Zn$_4$FeHf [F$\bar{4}$3m] | BLYP (remark: doubtful: it includes the strain energy of another functional's geometry) | enthalpy of formation 0.06 eV/atom
NaKPo [P4/nmm] | PET-MAD-S 1.6 (machine-learned potential) (remark: without LO-TO splitting) | top zone-centre optical mode 183 1/cm
Pd$_3$IrFe$_4$ [P4/mmm] | PBEsol | volume per atom 13.0 Å³/atom
V3Mo5 [P4/mmm] | PBEsol | volume per atom 14.4 Å³/atom
Li$_7$Au$_3$ [C2/m], cell parameters taken from Au$_3$Ag$_7$ | PET-OMAD-S (machine-learned potential) | polycrystalline shear modulus in the Voigt-Reuss-Hill approximation 15.37 GPa | isotropic Young's modulus in the Voigt–Reuss–Hill (VRH) scheme 38.26 GPa | ν$_{VRH}$ 0.244 | polycrystalline longitudinal sound velocity 2.672 km s⁻¹ | transverse acoustic velocity v$_T$ in polycrystalline form 1.554 km s⁻¹ | Θ$_D$ (elastic) 200.9 K
SrGe2Te3 [P-3m1] | r2SCAN | enthalpy of formation -0.60 eV/atom
Ca$_8$Te$_3$SeH$_8$ [C2/m] | PET-OMat-S (machine-learned potential) | compression modulus 44 GPa
Nb$_2$CaSe$_6$ [C2/m] | PBEsol | hole effective mass m$_h$* harmonically averaged over directions 0.283 m_e | polycrystalline shear modulus in the Voigt-Reuss-Hill approximation 11.26 GPa | isotropic Young's modulus in the Voigt–Reuss–Hill (VRH) scheme 30.41 GPa | ν$_{VRH}$ 0.350 | polycrystalline longitudinal sound velocity 3.193 km s⁻¹
CrRb$_3$O$_4$ [I$\bar{4}$2m] | r2SCAN | magnetic moment per atom 0.12 μB/atom
C$_8$H$_{10}$N$_2$ [P2$_1$/c] | r²SCAN+D3(BJ) | length of lattice vector a 6.498 angstrom | b-axis length 6.753 angstrom | lattice parameter c 8.753 angstrom | density 1.296 g/cc | ⟨d$_{NN}$⟩ 1.105 angstrom | β angle of the conventional unit cell 116.5 °
GaNb$_2$C MAX phase, -0.5% strain applied along the [0001] axis | HISS+SOC | density of states within about 0.2 eV of the Fermi energy 0.334 states/eV per atom | E(ε) − E(0) 0.286 meV atom⁻¹ | tension-positive uniaxial stress -1.091 GPa
MoHf$_3$Se$_6$ [R$\bar{3}$] | HSE06 | max. atomic spin moment m$_s$ 1.695 Bohr magnetons
C$_2$H$_6$N$_{10}$O$_2$ [P$\bar{1}$] | LDA (remark: doubtful) | m$_e$* 3.29 m_e
WTi$_2$Zr [P4/mmm] | WC | calculated VBM–CBM gap 0.00 eV
Hf2FeN [R-3m] | MACE-MPA-0 (machine-learned potential) | enthalpy of formation -0.84 eV/atom
C3Si7 [Cm], +2.4% biaxial strain in the (001) plane | PET-OMat-S (machine-learned potential) | volume per atom 14.2 Å³/atom
O [P41212], at 4 GPa | r²SCAN+D3(BJ) | volume per atom 12.9 Å³/atom
Zr3TiO8 [P-43m], +2.4% biaxial strain in the (001) plane | PBEsol (remark: doubtful) | m$_e$* 2.45 m_e
Fe$_2$WCSn [P4/mmm], under biaxial strain of -2% in the (001) plane | r²SCAN+rVV10 | density of states within about 0.2 eV of the Fermi energy 0.525 states/eV per atom | spin polarization near the Fermi level -64.73 % | max. atomic spin moment m$_s$ 2.134 Bohr magnetons | orbital moment m$_{orb}$ of the most strongly magnetic element 0.073 Bohr magnetons | E(ε) − E(0) 16.14 meV atom⁻¹ | ⟨σ$_∥$⟩ (tension positive) -10.15 GPa
YIr2In [P63/mmc], on the lattice of YNi2In | BEEF-vdW | calculated VBM–CBM gap 0.00 eV
Ir$_2$Co$_3$Si$_5$ [C2/m] | PBEsol | enthalpy of formation -0.48 eV/atom
TiZr$_3$As$_4$ [P3m1] | OFR2 (remark: doubtful: it includes the strain energy of another functional's geometry) | enthalpy of formation -1.20 eV/atom
C$_4$H$_5$N$_3$O$_2$ [P1] | PET-OMat-S+D3(BJ) (machine-learned potential) | volume per atom 9.4 Å³/atom [measured: volume = 9.69 Å³/atom (105 K, diffraction)]
SrBaSb [I4/mmm] | PET-MAD-S 1.6 (machine-learned potential) | compression modulus 29 GPa